{"formula": "tetragonal Ag2BaF2SrTe2", "sg": "P4mm", "xc": "HISS+SOC", "calculated widest gap in the density of states around E_F [eV]": 2.398, "calculated energy gap between occupied and unoccupied states [eV]": 2.398}
{"formula": "BeCd2Zn5Te8", "sg": "R3m", "case": "neutral Te-on-Cd antisite (site 2 of 2), 48-atom cell", "xc": "r²SCAN+D3(BJ)", "remark": "doubtful", "calculated widest gap in the density of states around E_F [eV]": 0.514}
{"formula": "tetragonal AgF4K", "sg": "I4/mcm", "case": "O at the F position, 3.12% O doping", "xc": "LDA", "remark": "doubtful", "calculated widest gap in the density of states around E_F [eV]": 0.669}
{"formula": "Cd3HgSe3Te", "sg": "P3m1", "xc": "HSE06", "calculated widest gap in the density of states around E_F [eV]": 0.510, "calculated energy gap between occupied and unoccupied states [eV]": 0.510}
{"formula": "monoclinic F8Sn2Zr", "sg": "C2/m", "xc": "DD-RSH-CAM", "calculated widest gap in the density of states around E_F [eV]": 6.785, "calculated energy gap between occupied and unoccupied states [eV]": 6.785}
{"formula": "AsP", "case": "Zn at the As position in a sheet, site fraction 1/16", "xc": "PBEsol", "remark": "doubtful: a missing or small moment may come from starting with too little spin, or none", "calculated widest gap in the density of states around E_F [eV]": 1.235, "calculated energy gap between occupied and unoccupied states [eV]": 0.000}
{"formula": "orthorhombic Hf2NbO8Ti", "sg": "Cmmm", "case": "neutral vacancy on the O sublattice (next to 2 Hf and 1 Ti), 24-atom simulation cell", "xc": "HSE06", "calculated widest gap in the density of states around E_F [eV]": 2.190, "calculated energy gap between occupied and unoccupied states [eV]": 0.969, "total magnetization of the cell [Bohr magnetons]": 2, "largest on-site spin moment [Bohr magnetons]": 0.787}
{"formula": "Cd4SiSe6", "sg": "Cc", "case": "Te substituting for Se (site 2 of 6), 1 in 24", "expt.": "undoped Cd4SiSe6 (Cc): band gap = 1.74 eV (single crystal, direct, photocurrent quantum yield spectra)", "xc": "DD-r²SCANH", "calculated widest gap in the density of states around E_F [eV]": 1.885, "calculated energy gap between occupied and unoccupied states [eV]": 1.885}
{"formula": "CuBSSe", "sg": "I212121", "case": "Br substituting for S, 1 in 8", "xc": "PBEsol", "calculated widest gap in the density of states around E_F [eV]": 0.817, "calculated energy gap between occupied and unoccupied states [eV]": 0.000}
{"formula": "cubic HgTe", "sg": "F-43m", "case": "Sn at the Hg position, site fraction 1/16", "expt.": "undoped HgTe (F-43m): band gap = 0 eV (a semimetal, at an unstated temperature)", "xc": "HSE06", "calculated widest gap in the density of states around E_F [eV]": 0.374, "calculated energy gap between occupied and unoccupied states [eV]": 0.374}
{"formula": "AlBNP", "sg": "Pmc21", "case": "neutral B-on-Al antisite, 64-atom cell", "xc": "HSE06", "calculated widest gap in the density of states around E_F [eV]": 1.688, "calculated energy gap between occupied and unoccupied states [eV]": 1.688}
{"formula": "orthorhombic Cd5S4Se2Zn", "sg": "Pmm2", "case": "neutral vacancy on the S sublattice (site 2 of 3), 24-atom simulation cell", "xc": "HSE06", "calculated widest gap in the density of states around E_F [eV]": 1.782, "calculated energy gap between occupied and unoccupied states [eV]": 1.782}